RbCdF3 (Pm-3m): calculated and measured properties

C12
- measured: 37.3 GPa
- calculated, SevenNet-0 (machine-learned potential): 31.6 GPa
- calculated, GGA-PBE: 31.37 GPa
- calculated, RPBE: 25.72 GPa

C44
- measured: 20.4 GPa
- calculated, SevenNet-0 (machine-learned potential): 16.64 GPa
- calculated, GGA-PBE: 16.84 GPa
- calculated, RPBE: 12.56 GPa

Debye temperature
- measured: 294.5 K (perovskite (cubic), 298 K, from elastic constants, from room-temperature elastic constants, Hill average)
- calculated, GGA-PBE: 280.6 K
- calculated, SevenNet-0 (machine-learned potential): 276.9 K
- calculated, RPBE: 253.5 K

C11
- measured: 109.6 GPa
- calculated, RPBE: 88.91 GPa
- calculated, GGA-PBE: 102.1 GPa
- calculated, SevenNet-0 (machine-learned potential): 98.91 GPa

Lattice constant a
- measured: 4.398 Å (cubic perovskite, x-ray diffraction)
- measured: 4.399 Å (cubic perovskite)
- calculated, GGA-PBE: 4.503 Å

Shear modulus
- measured: 25.7 GPa (perovskite (cubic), 298 K, Hill average from single-crystal constants, ultrasonic pulse)
- calculated, GGA-PBE: 22.77 GPa
- calculated, SevenNet-0 (machine-learned potential): 22.15 GPa
- calculated, RPBE: 18.36 GPa